Calculations on intermetallic MnRuRhGa (#160) (3 GPa) with HSE06 yield a volume per atom of 13.4 Å³ per atom. Calculations on Zr$_3$NiGe$_2$Si$_2$ (#25) with r2SCAN yield a volume per atom of 17.2 Å³ per atom. Calculations on C4Cl4S3 (P-1) (+1.5% biaxial strain in the (001) plane) with MACE-MPA-0+D3(BJ) (machine-learned potential) (remark: doubtful: it relaxed to a cell whose proportions differ from the given one's by over 8%) yield a volume per atom of 22.9 Å³ per atom. As measured, unstrained C4Cl4S3 (P-1) has a volume of 21.18 Å³/atom (180 K, diffraction). Calculations on PtSiS (#29) with r2SCAN yield a volume per atom of 16.3 Å³ per atom. Calculations on TiSnTaS6 (P3m1) (-1% uniaxial strain along [11-20]) with optB88-vdW yield a volume per atom of 20.8 Å³ per atom. With PBEsol, we obtain for the palladium bismuth telluride Pd$_2$BiTe (#187) (ε_[1-100] = +1.2%, uniaxial) a volume per atom of 21.6 Å³ per atom. With PBEsol, we obtain for Hg$_5$ZnS$_4$Te$_2$ (#156) a volume per atom of 27.3 Å³ per atom. Calculations on the vanadium chromium indium boride VCr$_2$InB$_4$ (#47) with r2SCAN yield a volume per atom of 9.6 Å³ per atom. Calculations on Cs$_2$PbF$_2$Cl$_4$ (#139) with PBEsol+D3 yield a volume per atom of 28.1 Å³ per atom. Calculations on FeNi5As (P4/mmm) (at 2.5 GPa) with PBEsol yield a volume per atom of 11.5 Å³ per atom. Calculations on Mg$_2$Ti$_4$CN (#164) with PBEsol yield a volume per atom of 14.8 Å³ per atom. With SevenNet-0 (machine-learned potential), we obtain for the strontium bismuth oxide Sr$_2$Bi$_2$O$_7$ (#74) a volume per atom of 15.8 Å³ per atom. Calculations on intermetallic La$_4$Zn$_4$Al$_3$In (#6) with CHGNet 0.3.0 (machine-learned potential) yield a volume per atom of 24.0 Å³ per atom. Calculations on BaPbBr (R-3m) with SevenNet-0+D3(BJ) (machine-learned potential) yield a volume per atom of 37.5 Å³ per atom. Calculations on GeSi$_7$C$_2$ (#44) with PBEsol yield a volume per atom of 15.5 Å³ per atom. With MACE-MPA-0 (machine-learned potential), we obtain for Sc$_6$In$_2$CN (#123) a volume per atom of 18.3 Å³ per atom. Calculations on TeAs$_2$ (#164) (0.5 GPa) with PET-MAD-S 1.6+D3(BJ) (machine-learned potential) yield a volume per atom of 25.1 Å³ per atom. Calculations on intermetallic Sc$_3$CoAg$_2$ (#65) (under biaxial strain of -1.2% in the (001) plane) with HSE06 yield a volume per atom of 18.3 Å³ per atom. Calculations on In$_4$BNP$_4$ (#160) with PBEsol yield a volume per atom of 20.4 Å³ per atom. With BLYP, we obtain for YSO (C2/m) (Cm order with 54% unlike pairs) a volume per atom of 19.1 Å³ per atom. Calculations on intermetallic Cu$_3$AgIn$_5$ (#119) with PBEsol yield a volume per atom of 19.8 Å³ per atom. With PBEsol, we obtain for MoRu2Ni (P4/mmm) (-0.8% uniaxial strain along [100]) a volume per atom of 13.0 Å³ per atom. Calculations on the chromium nickel silicide CrNiSi (#62) (up-down-up-down spin configuration) with r2SCAN (remark: doubtful) yield a volume per atom of 12.5 Å³ per atom. With PBEsol, we obtain for SrAu2Ga2 (P4/nmm) a volume per atom of 20.9 Å³ per atom.